First-principles data

Task: estimate the B3LYP result for phenakite-type BeLi2F4.
Answer: mean atomic volume 10.9 Å³/atom
In the lab, it shows a volume of 10.82 Å³/atom (diffraction).

Q: What does r2SCAN+rVV10 give for smithsonite (ZnCO3) (space group R-3c)?
A: The mean atomic volume is 9.2 Å³/atom.
As measured, it has a volume of 9.39 Å³/atom (diffraction).

Task: estimate the vdW-DF2 result for argyrodite-type Ag7AsS6.
Answer: mean atomic volume 24.1 Å³/atom
As measured, Ag7AsS6 (P213) has a volume of 20.52 Å³/atom (diffraction).

Task: estimate the optB86b-vdW result for tetragonal MnGeP2 (space group I-42d).
Answer: mean atomic volume 20.0 Å³/atom

Q: What does PBE0 give for Mg2Pb (space group Fm-3m)?
A: The mean atomic volume is 26.5 Å³/atom.
Experiment gives it a volume of 26.62 Å³/atom (diffraction).

Q: What does HSE06 give for marcasite-type OsSb2?
A: The mean atomic volume is 21.2 Å³/atom.
In the lab, it shows a volume of 20.95 Å³/atom (diffraction).

Task: estimate the vdW-DF-cx result for tetragonal ThOS (space group P4/nmm).
Answer: mean atomic volume 17.5 Å³/atom
In experiments on it, the volume is 17.66 Å³/atom (diffraction).

Task: estimate the r²SCAN result for NaCl-type YbS.
Answer: mean atomic volume 21.8 Å³/atom
As measured, it has a volume of 22.87 Å³/atom (diffraction).

Q: What does r²SCAN give for rutile SnO2 (space group P42/mnm)?
A: The mean atomic volume is 12.1 Å³/atom.
As measured, it has a volume of 11.92 Å³/atom (diffraction).

Task: estimate the HSE06 result for omeiite (OsAs2) (space group Pnnm).
Answer: mean atomic volume 16.8 Å³/atom
Experimentally, OsAs2 (Pnnm) has a volume of 16.66 Å³/atom (298 K, diffraction).

Q: What does r2SCAN+D4 give for carlinite (Tl2S)?
A: The mean atomic volume is 29.6 Å³/atom.
Experiment gives Tl2S (R3) a volume of 28.91 Å³/atom (diffraction).

Task: estimate the vdW-DF-cx result for monoclinic Sb2O5 (space group C2/c).
Answer: mean atomic volume 11.7 Å³/atom
As measured, it has a volume of 11.37 Å³/atom (diffraction).

Q: What does PBE+D3 give for FeB-type LaSi (space group Pnma)?
A: The mean atomic volume is 24.7 Å³/atom.
In experiments on LaSi (Pnma), the volume is 25.16 Å³/atom (diffraction).

Task: estimate the PBE0 result for C15 Co2Hf.
Answer: mean atomic volume 14.9 Å³/atom
Measurements on it find a volume of 13.68 Å³/atom (diffraction).

Task: estimate the PBE0 result for β-SeCl4 (remark: it relaxed far from the starting structure).
Answer: mean atomic volume 36.1 Å³/atom
In the lab, it shows a volume of 27.18 Å³/atom (diffraction).

Task: estimate the revTPSS result for Laves phase CsBi2 (space group Fd-3m).
Answer: mean atomic volume 37.6 Å³/atom

Q: What does PBE+D3 give for orthorhombic Ga2CoO4 (space group Imma) (remark: D3 may have made this false)?
A: The mean atomic volume is 10.4 Å³/atom.

Q: What does PET-MAD (a learned potential that was trained on r2SCAN), at its own relaxed structure and not DFT's give for tetragonal Ag2Sc (space group I4/mmm)?
A: The mean atomic volume is 18.7 Å³/atom.

Q: What does revPBE+D3 give for monoclinic OsGe2 (space group C2/m)?
A: The mean atomic volume is 15.4 Å³/atom.

Task: estimate the optB88-vdW result for monoclinic VAlTe2O8 (space group P21/c).
Answer: mean atomic volume 13.0 Å³/atom
In the lab, it shows a volume of 13.05 Å³/atom (298 K, diffraction).

Task: estimate the SCAN result for LaTe3 (space group Cmcm).
Answer: mean atomic volume 32.9 Å³/atom

Task: estimate the HSE06 result for Sc5Ga3 (space group P63/mcm).
Answer: mean atomic volume 21.2 Å³/atom

Task: estimate the PBEsol result for K2CrO4 (space group Pnma).
Answer: mean atomic volume 16.5 Å³/atom
Experiment gives K2CrO4 (Pnma) a volume of 16.84 Å³/atom (diffraction).

Task: estimate the HSE06 result for tetragonal Zn3P2S8 (space group P-4n2).
Answer: mean atomic volume 21.9 Å³/atom
As measured, it has a volume of 21.31 Å³/atom (diffraction).

Q: What does r2SCAN+rVV10 give for B2 TiCo (space group Pm-3m)?
A: The mean atomic volume is 13.2 Å³/atom.

Task: estimate the r2SCAN+D4 result for Ni2NbSn (space group Fm-3m).
Answer: mean atomic volume 14.4 Å³/atom
In the lab, it shows a volume of 14.74 Å³/atom (diffraction).

Q: What does LAK give for CdI2-type TiCl2 (space group P-3m1) (remark: it relaxed far from the starting structure)?
A: The mean atomic volume is 23.3 Å³/atom.

Q: What does rVV10 give for 1T-HfTe2 (space group P-3m1)?
A: The mean atomic volume is 31.6 Å³/atom.

Task: estimate the LDA result for antifluorite Be2B (space group Fm-3m).
Answer: mean atomic volume 7.6 Å³/atom
In the lab, Be2B (Fm-3m) shows a volume of 8.49 Å³/atom (diffraction).

Task: estimate the HSEsol result for half-Heusler PtYSb.
Answer: mean atomic volume 23.0 Å³/atom
Measurements on it find a volume of 23.05 Å³/atom (diffraction).

Q: What does LAK give for tetragonal AuCsI3 perovskite (space group I4/mmm)?
A: The mean atomic volume is 45.0 Å³/atom.
When AuCsI3 (I4/mmm) is measured, the volume is 41.49 Å³/atom (297 K, diffraction).

Q: What does MS2 give for monoclinic InKS2 (space group C2/c)?
A: The mean atomic volume is 28.3 Å³/atom.
Measurements on it find a volume of 27.91 Å³/atom (diffraction).